First-principles data

| formula | symmetry | system | method | calculated smallest direct gap [eV] | measured |
|---|---|---|---|---|---|
| Li8PbO6 | R-3 | - | PBE+D3 | 2.730 | - |
| GeTi2O6 | C222, #21 | - | TPSS | 3.853 | - |
| CsAuCuBr3 | Ama2, #40 | keeping the CsAuCuI3 lattice | HSE06+D3(BJ) | 2.235 | - |
| CaSnHfTiO6 | F-43m | - | DFT (PBE) | 2.595 | - |
| Sn6SSe3Te2 | Pm, #6 | keeping the Pb6SSe3Te2 lattice | mBJ | 0.532 | - |
| cubic lead hafnate | Pm-3m, #221 | p = 4 GPa, initial space group Pmmm | DFT (LDA) | 2.353 | PbHfO3 (perovskite, Pbam) at ambient pressure: band gap = 3.4 eV (optical measurement) |
| PbTiO3 | I4/mcm | - | GLLB-SC | 3.020 | - |
| alpha-alane (AlH3) | - | -2% uniaxial deformation along [0001] | GW (G₀W₀@PBE) | 4.578 | unstrained AlH3 (R-3c): optical gap = 3.72 eV (powder, UV-vis diffuse reflectance absorption edge) |
| In3P2As | Pmm2, #25 | -1% (001) biaxial strain | PBE0 | 1.670 | - |
| Ge3Hf3N8 | Pm | - | hybrid DFT (HSE06) | 2.747 | - |
| ordered In0.5Ga0.5N | P3m1, #156 | - | GW (G₀W₀@LDA) | 0.815 | In0.5Ga0.5N (alloy, wurtzite, P63mc): band gap = 1.75 eV (film, 295 K, optical absorption) |
| ScYAl2N4 | P2/m, #10 | -1.5% (010) biaxial strain | DFT (PBEsol) | 0.563 | - |
| ordered Si0.5Ge0.5 | P-6m2, #187 | -1% (10-10) biaxial strain | hybrid DFT (HSE06) | 0.915 | - |
| YSc2InN4 | I4/mmm | +2.25% shear strain between [110] and [001] | HSEsol | 1.669 | - |
| Ga2NCl | Pmn2_1, #31 | - | DFT (r2SCAN) | 2.125 | - |
| HfSnSeS3 | - | 2D sheet | hybrid DFT (HSE06) | 0.989 | - |